According to r2SCAN meta-GGA, Ti3Co2 (space group P4/mmm, no. 123) has a bulk modulus of 145 GPa.

According to HSE06 hybrid DFT, AgCuSO4 (space group Fdd2, no. 43) (spin-unpolarized) has a volume of 14.3 Å³/atom.

According to r2SCAN meta-GGA, Ba11In6O3 (space group I4/mcm) has a formation energy of -1.22 eV/atom.

According to HSE06 hybrid DFT, ferroelectric LiTaO3 (space group R3c) has a computed band gap of 5.42 eV. When LiTaO3 (R3c) is measured, the band gap is 4.8 eV (powder, UV-vis diffuse reflectance).

According to r²SCANh, ordered Ba1.875Sr0.125SnO4 (space group Cm, no. 8) has a volume of 16.2 Å³/atom.

According to RPBE, the (101) surface of SrPdIn (space group Pnma) has an adsorption energy of S by RPBE of -1.85 eV.

According to r2SCAN meta-GGA, the (010) surface of Sc3SiS2 (space group Immm) has an adsorption energy of whole NH3 in r2SCAN of -0.95 eV.

At the HSE06, as a correction to r²SCAN+U+rVV10 level, the (11-2) Y5W2O12 surface (space group C2/m, no. 12) (remark: the crystal distorts in a learned potential) shows an ionisation energy by HSE06 of 4.09 eV and an electron affinity by HSE06 at the most stable face of 2.71 eV.

At the r2SCAN meta-GGA level, the (100) V3Al2C surface (space group P4132, no. 213) shows a surface energy of 2.72 J/m2.

At the HSE06+D3 level, Ta3TeI6Br (space group Cm, no. 8) shows a volume of 29.2 Å³/atom.

According to r²SCAN+rVV10, CdAl4As4S (space group R3m) has a computed least direct gap of 2.06 eV.

At the r2SCAN meta-GGA level, Tl4Mg3F10 (space group I4/mmm, no. 139) shows a formation energy of -2.93 eV/atom.